Calculated properties

IrMgNi2O6 (space group R3), neutral nickel-site vacancy (site 2 of 2), 40-atom cell, from the pure elements by GGA-PBEsol (remark: doubtful) → formation energy 1.92 eV
Mo5Ta4W (110) surface (space group P4/mmm), 6.8 Å film by GGA-PBEsol → surface energy per unit area 3.20 J/m2
Fe5NbV4 (space group P4/mmm), cobalt substitutional on iron (14-fold site), 1 in 20 by r²SCAN (remark: doubtful) → electronic DOS in a window of about ±0.4 eV centered on the Fermi energy 0.899 states/eV per atom, spin polarization near the Fermi level 17.79 %, net spin magnetisation per cell 18.78 μB, maximum spin magnetic moment on a single atom 2.438 μB
O12Y4Zr3 (space group P-1), tantalum substitutional on zirconium (site 2 of 2), 1 in 6 by GGA-PBEsol → net spin magnetisation per cell 1 μB, maximum spin magnetic moment on a single atom 0.255 μB
Ga3LaN6Y2 (space group C2) by vdW-DF (remark: doubtful: it includes the strain energy of another functional's geometry) → mixing enthalpy with respect to P3121 LaGaN2 and P3121 YGaN2 -3.414 meV per atom
In2NTi6 (space group P4/mmm) by PET-OMAD-S (machine-learned potential) → enthalpy of formation -0.64 eV atom⁻¹
NbWMo (space group I4mm), (110) surface, 11.2 Å film by N12 (remark: doubtful: it includes the strain energy of another functional's geometry) → surface energy per unit area 3.11 J/m2
BaPd4B (space group Pnma) by r²SCAN+rVV10 → electronic DOS in a window of about ±0.4 eV centered on the Fermi energy 0.275 states/eV per atom
CuAu-type copper indium sulfide, tellurium substitutional on sulfur, 1 in 16 by r²SCAN+SOC → computed largest E_g near the Fermi energy 0.277 eV, computed HOMO-LUMO energy gap ΔE_HL 0.277 eV; vs observed: undoped CuInS2 (chalcopyrite, I-42d): band gap = 1.55 eV (single crystal, optical absorption)
Pd2Ni2Zn3 (space group R-3m), (100) surface, 10.0 Å film by HSE → computed electronic band gap 0.00 eV
BaAgSi (space group Immm), (100) surface, 8.9 Å film by HSE (remark: doubtful: it includes the strain energy of another functional's geometry) → surface energy per unit area 0.71 J/m2
β-CCuNS (space group P63mc), tin substitutional on sulfur, 1 in 8 by DD-r²SCANH (remark: doubtful) → computed largest E_g near the Fermi energy 1.082 eV, net spin magnetisation per cell 0.500 μB, maximum spin magnetic moment on a single atom 0.155 μB; vs observed: undoped CCuNS (P63mc): band gap = 3.6 eV
CuRhTi6 (space group I4/mmm) by r²SCAN+SOC (remark: doubtful: it includes the strain energy of another functional's geometry) → enthalpy of formation -0.26 eV atom⁻¹
IrSb5Zr10 (space group C2), neutral antimony-site vacancy (next to 2 Ir and 8 Zr), 32-atom cell by r²SCAN → average outward displacement of the defect's nearest neighbors -0.122 Å, displacement d_max of the most displaced host atom 0.166 Å
SnTi2 (001) surface (space group I4/mmm), 4.5 Å film by MACE-MPA-0 (machine-learned potential) → surface energy per unit area 2.19 J/m2
Ca2Mg9Sr (space group R-3m), yttrium substitutional on calcium, 1 in 8 by r²SCAN → electronic DOS in a window of about ±0.4 eV centered on the Fermi energy 0.573 states/eV per atom